trigonal MgGeNSb (space group P3m1) was studied in r²SCAN, where its formation energy per atom equals -0.21 eV atom⁻¹.
Within SCAN, monoclinic Ti₂BiSbO₆ (space group Cm) is found to have a density of states N(E) averaged over approximately EF ± 0.2 eV of 0.218 states/eV per atom, a spin polarization near EF of 71.15 % and a highest spin magnetic moment among all atomic sites of 0.725 Bohr magnetons.
Within r²SCAN, monoclinic ordered Ge₀.₅Si₂.₅N₄ (space group Pm) (+2% uniaxial strain along [010], other dimensions held) is found to have a conduction-band effective mass of 0.45 m_0.
orthorhombic TiO₂ (space group Pnma) was studied in GGA-PBEsol, where its mean atomic volume equals 16.5 Å3/atom. In the lab, TiO2 (P42/mnm) shows a volume of 10.38 Å³/atom (diffraction).